DFT results

* Rb2PtS2 [No. 71]: PBEsol (remark: without LO-TO splitting) ω_max(Γ) 349 cm-1
* MgAs2 [No. 98]: LDA (remark: without LO-TO splitting) ω_max(Γ) 304 cm-1
* Ru2Ir2Co [Immm]: PET-OMat-S (machine-learned potential) (remark: without LO-TO splitting) ω_max(Γ) 231 cm-1
* MgVO3 [No. 63]: HSE06 (remark: without LO-TO splitting) ω_max(Γ) 1021 cm-1
* Cu2InGaO4 [P2/m]: LDA (remark: without LO-TO splitting) ω_max(Γ) 713 cm-1
* Sc3VO4Br4 [No. 42]: HSE06+D3(BJ) (remark: without LO-TO splitting) ω_max(Γ) 681 cm-1
* Ti2Ru4NiAl3 [P4mm]: PBEsol (remark: without LO-TO splitting) ω_max(Γ) 382 cm-1
* ReCoGe [P63/mmc]: PBEsol (remark: without LO-TO splitting) ω_max(Γ) 289 cm-1
* Y6InBiO2 [No. 225]: HSE06 (remark: without LO-TO splitting) ω_max(Γ) 359 cm-1
* NbWMo4 [No. 65]: PBEsol (remark: without LO-TO splitting) ω_max(Γ) 272 cm-1
* ZrSnS2Te2 [P3m1], +1.5% uniaxial strain along [11-20], other dimensions held: rVV10 (remark: without LO-TO splitting) ω_max(Γ) 277 cm-1
* CdHgZnS3 [No. 44]: r²SCAN (remark: without LO-TO splitting) ω_max(Γ) 298 cm-1
* Ca2GeSe4 [No. 40]: r²SCAN (remark: without LO-TO splitting) ω_max(Γ) 294 cm-1
* Sr3Bi2Se6 [No. 166], uniaxial strain ∥ [1-100]: -1.5%: r2SCAN+D3(BJ) (remark: without LO-TO splitting) ω_max(Γ) 206 cm-1
* ordered Na1.5Li0.5O [No. 115]: SevenNet-l3i5+D3(BJ) (machine-learned potential) (remark: without LO-TO splitting) ω_max(Γ) 406 cm-1
* SrLu2S2H4 [I4/mmm], +1% uniaxial strain along [100], other dimensions held: PBEsol (remark: without LO-TO splitting) ω_max(Γ) 1090 cm-1
* Ti3PtZn2 [P4mm]: r²SCAN (remark: without LO-TO splitting) ω_max(Γ) 295 cm-1
* cassiterite (tin dioxide): HSE06 (remark: without LO-TO splitting) ω_max(Γ) 776 cm-1; vs measured: highest zone-centre phonon 773 cm⁻¹ (rutile (cassiterite), Raman)
* HfZr2SnC4 [No. 156]: PET-OMAD-S (machine-learned potential) (remark: without LO-TO splitting) ω_max(Γ) 649 cm-1
* MgFeGa [No. 107]: SevenNet-0 (machine-learned potential) (remark: not the ground state; without LO-TO splitting) ω_max(Γ) 311 cm-1
* BiTeS [C2/m]: PBEsol (remark: without LO-TO splitting) ω_max(Γ) 187 cm-1
* Y2C electride [R-3m], +3% shear strain between [11-20] and [1-100]: r²SCAN (remark: without LO-TO splitting) ω_max(Γ) 405 cm-1
* bismuth selenobromide [No. 186]: LDA (remark: without LO-TO splitting) ω_max(Γ) 195 cm-1; vs measured: BiSeBr (Pnma): highest zone-centre phonon 180 cm⁻¹ (film, Raman)
* LaAg2GeSi [No. 107], (001) biaxial strain, ε = +1.2%: HSE06 (remark: without LO-TO splitting) ω_max(Γ) 356 cm-1
* CsY2TlSe4 [No. 187], uniaxial strain ∥ [0001]: -0.5%: PBEsol (remark: without LO-TO splitting) ω_max(Γ) 224 cm-1
* vanadium dioxide(R), at a pressure of 2.5 GPa: PET-OMat-S (machine-learned potential) (remark: doubtful: it relaxed to a cell whose proportions differ from the given one's by over 8%; without LO-TO splitting) ω_max(Γ) 780 cm-1; vs measured: VO2 (low-temperature phase, P21/c) at ambient pressure: highest zone-centre phonon 710 cm⁻¹ (infrared-active, E perpendicular to a_m, infrared spectroscopy)
* Mg2LaTaO6 [R-3]: r²SCAN (remark: without LO-TO splitting) ω_max(Γ) 775 cm-1
* Sr2SeH2 [No. 139]: PBEsol (remark: without LO-TO splitting) ω_max(Γ) 930 cm-1
* Ni5Pb [No. 65], cell parameters taken from Ni5Ge: r²SCAN (remark: without LO-TO splitting) ω_max(Γ) 328 cm-1
* In2Al5As4P3 [No. 160], (0001) biaxial strain, ε = -1%: r²SCAN (remark: without LO-TO splitting) ω_max(Γ) 453 cm-1
* Sc2In2BN5 [R3m]: HSE06 (remark: without LO-TO splitting) ω_max(Γ) 750 cm-1
* MgInZr8Ag2 [No. 139], cell parameters taken from MgInZr8Cu2: MACE-MPA-0 (machine-learned potential) (remark: without LO-TO splitting) ω_max(Γ) 267 cm-1